Simulation summary

Calculations on HfAl$_{5}$ (space group Cmmm) (uniaxially strained by +1% along [001]) with TPSS yield a calculated band gap of 0.00 eV. With HSEsol, we obtain for InGa$_{4}$PBi$_{4}$ (space group R3m) a calculated band gap of 0.00 eV. Calculations on SrOBr (space group C2/m) (pressure: 1.5 GPa) with rVV10 yield a calculated band gap of 2.49 eV. With hybrid DFT (HSE06), we obtain for YPd (space group Cmcm) (uniaxially strained by -1.2% along [010]) a calculated band gap of 0.00 eV. With DD-r²SCANH, we obtain for Sr$_{2}$MgS$_{3}$ (space group P$\bar{3}$m1) a calculated band gap of 4.20 eV. With r²SCAN+D3(BJ), we obtain for NaVOCl$_{4}$ (space group C2) a calculated band gap of 1.38 eV. Calculations on Ba3Bi2Se6 (space group R-3m) (on the lattice of Sr3Bi2Se6) with mTASK yield a calculated band gap of 1.31 eV. With HSE12, we obtain for SrCaMg4Ga2Sn2 (space group Amm2) a calculated band gap of 0.00 eV. Calculations on In$_{2}$LuAlS$_{6}$ (space group R3) with DD-RSH-CAM yield a calculated band gap of 2.74 eV. Calculations on Ga2AlInAs3Sb (space group Cm) with hybrid DFT (HSE06) yield a calculated band gap of 0.97 eV. With hybrid DFT (HSE06), we obtain for ilmenite-type ZnSiO$_{3}$ a calculated band gap of 5.93 eV. With hybrid DFT (HSE06), we obtain for HgZn2Te3 (space group P3m1) (+2.4% shear strain between [1-100] and [11-20]) a calculated band gap of 1.01 eV. With hybrid DFT (HSE06), we obtain for YGa$_{3}$N$_{4}$ (space group Pmm2) a calculated band gap of 2.57 eV. Calculations on ordered CdS$_{0.4}$Se$_{0.4}$Te$_{0.2}$ (space group I$\bar{4}$m2) with DD-PBE0+SOC yield a calculated band gap of 1.16 eV. With hybrid DFT (HSE06), we obtain for FeAlGa (space group Fdd2) a calculated band gap of 0.84 eV. With GW (G0W0 from r²SCAN), we obtain for CaNb$_{2}$O$_{6}$ (space group C2/m) (fixed CaV$_{2}$O$_{6}$ cell) a calculated band gap of 6.19 eV. With B3LYP, we obtain for CaGaAlS$_{4}$ (space group Cmcm) a calculated band gap of 3.16 eV. Calculations on 2H-WTe$_{2}$ (space group P6$_{3}$/mmc) (uniaxially strained by -1% along [0001]) with r²SCANh yield a calculated band gap of 1.36 eV. Experiment gives WTe2 (1T' monolayer, Pmn21) a band gap of 0.06 eV (monolayer, film, doped, ARPES). With optB86b-vdW, we obtain for ZnGePAs (space group R3m) (pressure: 1 GPa) a calculated band gap of 0.00 eV. With rMS-RPBEl, we obtain for Y$_{2}$MnFe$_{3}$Al$_{4}$C$_{2}$ (space group Fmmm) a calculated band gap of 0.00 eV. Calculations on Ag2Al7 (space group P-31m) with MS2 yield a calculated band gap of 0.00 eV. Calculations on AuIrS$_{2}$ (space group R$\bar{3}$m) (uniaxially strained by +1% along [0001]) with mBJ yield a calculated band gap of 1.64 eV. Calculations on MgCd4S5 (space group I-4) with DD-r²SCANH yield a calculated band gap of 3.16 eV. With PBEsol+D3, we obtain for sphalerite-type CdTe a calculated band gap of 0.82 eV. Experimentally, it has a band gap of 1.44 eV (cubic, direct).